DFT results

paraelectric LiNbO₃ (space group R3̄c), (112̄0) biaxial strain, ε = -1% / PET-OMAD-S (machine-learned potential) / volume: 10.4 A^3/atom [lab value: unstrained LiNbO3 (R-3c): volume = 10.29 Å³/atom (diffraction)]
ZrSi₂O₆ (space group C222) / PET-OMat-S (machine-learned potential) / volume: 17.4 A^3/atom
Pb3CoRhO6 (space group C2/c) / PBE+U / volume: 14.9 A^3/atom
Co₃NiSi₈ (space group C2/m), uniaxial strain ε = -1% along [100] / GGA-PBE / volume: 12.8 A^3/atom